Simulation summary

compound & space group & method & V/N [Å³ per atom] & measured \\
\hline
rhombohedral silver aluminum selenide (AgAlSe$_{2}$) & R-3m, no. 166 & r²SCAN & 20 & AgAlSe2 (I-42d): volume = 23.83 Å³/atom (diffraction) \\